First-principles data

PBEsol run on CrAuSe4 in P2/m, Nb substituting for Cr, 1 in 4 (remark: doubtful: the moment doesn't fit the electron count, so bands are partly filled on this k-mesh) finished: mean density of states in a window of roughly ±0.4 eV centred on EF = 0.346 states/eV per atom, spin polarization near the Fermi level = 2.67 %, net spin magnetisation per cell = 2.833 μB, maximum local spin moment = 2.650 μB
BEEF-vdW run on NiZn13(110) in C2/m, slab thickness = 12.0 Å (remark: doubtful: it includes the strain energy of another functional's geometry) finished: surface energy γ = 0.7 J m-2
PBEsol run on La2Rh3Ge(10-10) in P63/mmc, slab thickness = 9.7 Å finished: mean density of states in a window of roughly ±0.2 eV centred on EF = 0.723 states/eV per atom
r²SCAN run on Zr4GaPN2 in P-6m2, neutral P vacancy, 32-atom cell finished: mean density of states in a window of roughly ±0.4 eV centred on EF = 0.344 states/eV per atom
PBEsol run on FeCoPt4Ni2 in I4/mmm finished: stiffness matrix element C13 = 185.8 GPa, stiffness matrix element C33 = 331.3 GPa, stiffness matrix element C44 = 134.8 GPa, maximum local spin moment = 2.986 μB, Voigt-Reuss-Hill Poisson ratio ν_VRH = 0.303, polycrystalline longitudinal elastic wave velocity vl = 4.936 km s⁻¹
SOGGA run on paramontroseite vanadium(IV) oxide, Rh_V, 1 out of 8 (remark: doubtful: it includes the strain energy of another functional's geometry) finished: substitutional energy = 4.3 eV
LDA run on LiO2 in Pbca, (001) surface, 11.0 Å film finished: theoretical bandgap energy = 0.4 eV
optB86b-vdW run on TiTaSi in P31m (remark: doubtful: the average over energy may be far from the value at the Fermi level itself, and can even change the other way) finished: mean density of states in a window of roughly ±0.4 eV centred on EF = 0.797 states/eV per atom
r²SCAN+SOC run on Ta4W3Mo4(110) in C2/m, slab thickness = 4.4 Å (remark: doubtful: it includes the strain energy of another functional's geometry) finished: surface energy γ = 3.1 J m-2
r²SCAN+rVV10 run on La2CoCuO6 in R-3 (remark: doubtful: it includes the strain energy of another functional's geometry) finished: E_f = -2.5 eV/atom
PBEsol run on C15 ScIr2 in Fd-3m, neutral Ir-on-Sc antisite, 24-atom cell, Ir-rich finished: E_f = 1.6 eV
HSE06 run on Sc4Pt2AgZn(11-20) in R-3m, slab thickness = 9.3 Å finished: mean density of states in a window of roughly ±0.2 eV centred on EF = 0.634 states/eV per atom
PBEsol run on Mg3RhCu2(10-10) in P-3m1, slab thickness = 7.6 Å finished: work function = 3.7 eV
PBEsol run on α-Cu3V2O8 in P-1, B substituting for Cu (5-fold site), 1 in 6 finished: mean density of states in a window of roughly ±0.4 eV centred on EF = 0.278 states/eV per atom, spin polarization near the Fermi level = -35.04 %, net spin magnetisation per cell = 1.999 μB, maximum local spin moment = 0.468 μB
optB88-vdW run on LaAuSi in P63mc, neutral La vacancy, 24-atom cell, from the pure elements (remark: doubtful: it includes the strain energy of another functional's geometry) finished: E_f = 4.3 eV
LDA run on AgGaSe2O8 in C2/m, Ag_Ga^{×}, 48-atom supercell, elemental reference states (remark: doubtful: it includes the strain energy of another functional's geometry) finished: E_f = 5.1 eV
HSE06 run on In2ZrI6 in R-3, two-dimensional crystal, thickness of 2 layers (remark: doubtful: the run may have ended in a false, metastable or unconverged electronic or spin state) finished: theoretical bandgap energy = 2.0 eV
OFR2 run on Ca2RhPd3Ge4 in P-4m2, V_Rh^{×}, 40-atom supercell finished: mean density of states in a window of roughly ±0.4 eV centred on EF = 0.466 states/eV per atom
PBEsol run on Zr2TiMo3N6 in P312, Ti_Mo^{×} (site 1 of 3), 36-atom supercell, elemental reference states finished: E_f = -2.1 eV
r²SCAN run on Pb4SnSe4Te(010) in Cm, slab thickness = 8.7 Å finished: theoretical smallest valence-to-conduction band gap at the same k-point = 1.193 eV [measured: bulk Pb4SnSe4Te (alloy, Fm-3m): band gap = 0.14 eV (300 K, handbook value)]
HSE06 run on Ba3YSb3 in C2/c, Ca substituting for Ba (4-fold site), 1 in 12 finished: theoretical widest DOS gap near the Fermi level EF = 0.780 eV, theoretical energy separation between the highest filled and lowest empty states = 0.780 eV
PET-OMat-S (machine-learned potential) run on Pt2AgS3 in P-3m1, S_Pt^{×} (6-fold site), 36-atom supercell, elemental reference states finished: E_f = 1.9 eV
r²SCAN run on Pd3In in Pm-3m, Cu_Pd, 1 out of 24 finished: mean density of states in a window of roughly ±0.4 eV centred on EF = 0.637 states/eV per atom
optB88-vdW run on NbV2Mo(110) in P4/mmm, slab thickness = 6.5 Å finished: theoretical bandgap energy = 0.0 eV
r²SCAN run on ScZnIn2, (001)-oriented film, approximately 7 Å in thickness, {0001}-oriented in the parent hexagonal frame, gallium in place of the outermost indium finished: work function = 3.8 eV
r²SCAN run on Ta3MoZn8 in P3m1, Cu_Zn (site 1 of 4), 1 out of 24 finished: a-axis lattice constant = 4.970 Å, lattice constant c = 7.999 Å, doped-site bond distance d_avg, averaged over the 6 nearest neighbours = 2.464 Å, relative change in mean atomic volume = -0.327 %
r²SCAN run on SnSi3 in Imm2, (010) surface, 13.2 Å film, hydrogen-capped finished: ionization potential = 4.4 eV
r²SCAN run on Ti2NbSn in Fm-3m, As_Sn, 1 out of 8 finished: mean density of states in a window of roughly ±0.4 eV centred on EF = 0.688 states/eV per atom
r²SCAN run on SrCu2O3 in Cmmm, Cd_Sr, 1 out of 6 finished: mean density of states in a window of roughly ±0.4 eV centred on EF = 0.305 states/eV per atom
MACE-MPA-0 (machine-learned potential) run on SrMn2Sb2 in P-3m1, Si_Sb, 1 out of 12 finished: substitutional energy = 0.8 eV
MACE-MPA-0 (machine-learned potential) run on Sc3Co2RhPt6 in C2/m finished: E_f = -0.8 eV/atom
optB88-vdW run on BaMn2PAs in I4mm, (100) surface, 5.7 Å film finished: work function = 3.0 eV